Simulation summary

## PtMoTiHf (P4mm, #99)
HSE06 results
volume per atom: 16.8 Å3/atom

## Ni₂ReTi₃ (P4/mmm, #123), uniaxial strain ε = +3% along [100]
PBEsol results
volume per atom: 13.8 Å3/atom

## RbAu2PSe4 (I222)
r²SCAN+rVV10 results
volume per atom: 28.3 Å3/atom

## Ca2La2Rh (P4/mmm)
mBEEF results
volume per atom: 36.8 Å3/atom

## Mo₂LaSi₂C (P4/mmm, #123)
OFR2 results
volume per atom: 16.2 Å3/atom

## Pb₃NbTi₂Mg₆ (C2/m, #12)
HSE06 results
volume per atom: 20.3 Å3/atom

## SnMoO₄ (P2₁3, #198), +1.5% isotropic strain within the (001) plane
PET-OMat-S (machine-learned potential) results
volume per atom: 18.5 Å3/atom

## AlN (P42/mnm), +1.5% uniaxial strain along [110]
PBEsol results
volume per atom: 11.0 Å3/atom
observed: unstrained AlN (P63mc): volume = 10.43 Å³/atom (diffraction)

## BGe₂P (I-42d, #122)
MACE-MPA-0 (machine-learned potential) results
volume per atom: 16.8 Å3/atom

## K₄H₂O₂BrCl (Pm, #6)
PBEsol results
volume per atom: 21.5 Å3/atom

## CuLaSe₂ (R-3m, #166)
optPBE-vdW results
volume per atom: 34.2 Å3/atom
observed: CuLaSe2 (P21/c): volume = 23.06 Å³/atom (diffraction)

## ZrMnCoSi (F-43m)
HISS results
volume per atom: 12.8 Å3/atom

## GaAlIn₂S₄ (Cm, #8), -0.5% isotropic strain within the (010) plane
r²SCAN+SOC results
volume per atom: 23.8 Å3/atom

## AlB2-type TaB₂ (P6/mmm, #191)
PET-OMat-S (machine-learned potential) results
volume per atom: 9.2 Å3/atom
observed: volume = 8.81 Å³/atom (diffraction)

## AlIn₄PAs₄ (Imm2, #44), at 4.5 GPa
r²SCAN+rVV10 results
volume per atom: 24.9 Å3/atom

## rock-salt ZnO (Fm-3m, #225)
PBEsol+D4 results
volume per atom: 9.6 Å3/atom
observed: ZnO (P63mc): volume = 11.90 Å³/atom (298 K, diffraction)